Computed values

When In (I4/mmm) is calculated with PBEsol+D3, the DOS within ~0.2 eV of E$_{F}$ is 0.392 states/eV per atom and the average band velocity magnitude at E$_{F}$ is 16.38 10⁵ m/s.
We ran BEEF-vdW on V$_{6}$RuCo (Pm-3) and found that its DOS within ~0.2 eV of E$_{F}$ is 0.912 states/eV per atom.
When γ′-Ni$_{3}$Al (Pm-3m) is calculated with BEEF-vdW, the DOS within ~0.2 eV of E$_{F}$ is 0.866 states/eV per atom, the average band velocity magnitude at E$_{F}$ is 2.448 10⁵ m/s, the spin polarization near the Fermi level is -50.68 %, the Voigt–Reuss–Hill shear modulus is 82.27 GPa, the polycrystalline Young's modulus (Hill) is 212.9 GPa and the elastic stiffness coefficient c$_{11}$ is 230.5 GPa. When it is measured, the shear modulus is 77.3 GPa (L1_2), the Young's modulus is 203.1 GPa (L1_2) and the C11 is 230 GPa (L1_2, extrapolated to 0 K).
When W2Co3Ni3 (R32) (+1.5% biaxial strain in the (0001) plane) is calculated with MVS, the DOS within ~0.2 eV of E$_{F}$ is 0.774 states/eV per atom.
We ran HSE06 on full-Heusler Co$_{2}$FeAl (+2.4% equibiaxial strain in (110), other strain components zero) and found that its DOS within ~0.2 eV of E$_{F}$ is 0.464 states/eV per atom, its spin polarization near the Fermi level is -40.97 % and its largest on-site spin moment is 3.184 μ_B. In experiments on CoFe0.5Al0.5 (Pm-3m), the ordered moment is 2.68 μB (film, 10 nm, for Fe, 300 K, XMCD sum rules).
We ran PBEsol on NiFeCo6 (Cmmm) and found that its DOS within ~0.2 eV of E$_{F}$ is 1.109 states/eV per atom, its spin polarization near the Fermi level is -70.44 %, its Voigt–Reuss–Hill shear modulus is 107.4 GPa, its polycrystalline Young's modulus (Hill) is 279.0 GPa, its largest on-site spin moment is 2.492 μ_B and its ν$_{H}$ is 0.299.
When TaTi$_{2}$SiC$_{4}$ (P3m1) (ε$_{biax}$ = -1.5% in the (10-10) plane) is calculated with LDA, the DOS within ~0.2 eV of E$_{F}$ is 0.289 states/eV per atom.
When Ir$_{4}$Au$_{5}$Ni (P4/mmm) (fixed Ir$_{4}$Rh$_{5}$Ni cell) is calculated with r²SCAN, the DOS within ~0.2 eV of E$_{F}$ is 1.193 states/eV per atom.